First-principles data

[HSE06@PBE] Zn3O2S in Imm2, at 12 GPa: calculated band gap = 1.94 eV
[HSE06@PBE] MgZn3Te4 in P3m1, on the lattice of CdZn3Te4: calculated band gap = 1.93 eV; vs lab value: unstrained MgZn3Te4 (alloy, F-43m): band gap 2.4 eV (UV-vis-NIR transmittance)
[GW (G₀W₀@PBE)] ZnO in P63/mmc: calculated band gap = 1.89 eV; vs lab value: ZnO (phase not stated): band gap 3.44 eV (1.6 K)
[HSE] GeSi3O8 in C2/m, +2.25% biaxial strain in the (010) plane: calculated band gap = 5.35 eV
[HSE06@PBE] In2GaAlS6 in R3: calculated band gap = 1.88 eV
[GGA-PBE] W2MoGeSi5 in Cm, +3% uniaxial strain along [001]: calculated band gap = 0.00 eV
[GW (G₀W₀@PBE)] TlBiSeTe in R3m: calculated band gap = 0.47 eV
[r²SCAN] FeBiCl in Pmn21: calculated band gap = 0.00 eV
[HSEsol] SnMgO2, two-dimensional crystal, +3% uniaxial strain along a shortest lattice vector, other dimensions held: calculated band gap = 3.29 eV
[GGA-PBEsol] Pd2HgAg in C2/m, +1% biaxial strain in the (010) plane: calculated band gap = 0.00 eV
[optB88-vdW] LaNi4Ga in P-6m2: calculated band gap = 0.00 eV
[GGA-PBEsol] CaTaO3 in Pm-3m, +1.5% uniaxial strain along [110]: calculated band gap = 0.00 eV
[GGA-PBE] Eu2SeTe in R-3m, -1.6% biaxial strain in the (0001) plane: calculated band gap = 0.00 eV
[HSE06@PBE] Mg3CdZn2O6 in P3m1, at 5 GPa: calculated band gap = 3.40 eV
[r²SCAN] BiGe2SbS5, sheet, +1.5% biaxial strain in its plane: calculated band gap = 0.67 eV
[HSE03] TiSi2O6 in C222, on the lattice of SnSi2O6: calculated band gap = 5.55 eV
[rev-vdW-DF2] WMo3S8 in Cm: calculated band gap = 0.78 eV
[HSE06@PBE] SrCaSTe in R3m, +2% uniaxial strain along [0001], other dimensions held: calculated band gap = 2.42 eV
[optB86b-vdW] GeSSe in P3m1, +2% uniaxial strain along [11-20]: calculated band gap = 0.00 eV
[r2SCAN0] InS in C2/m, +0.5% biaxial strain in the (001) plane: calculated band gap = 2.21 eV; vs lab value: unstrained InS (orthorhombic, Pnnm): band gap 1.9 eV
[HSE] CsPbClBr2 in P4/mmm: calculated band gap = 2.47 eV; vs lab value: CsPbClBr2 (alloy, Pnma): band gap 2.59 eV
[B3LYP] InAlAsSb in P3m1: calculated band gap = 0.82 eV
[GGA-PBEsol] LiCaAlF6 in P-31c, -0.75% biaxial strain in the (0001) plane: calculated band gap = 7.81 eV; vs lab value: unstrained LiCaAlF6 (P-31c): band gap 12.65 eV (single crystal, synchrotron VUV reflection and luminescence excitation spectra)
[optB88-vdW] TaNbW2 in C2/c: calculated band gap = 0.00 eV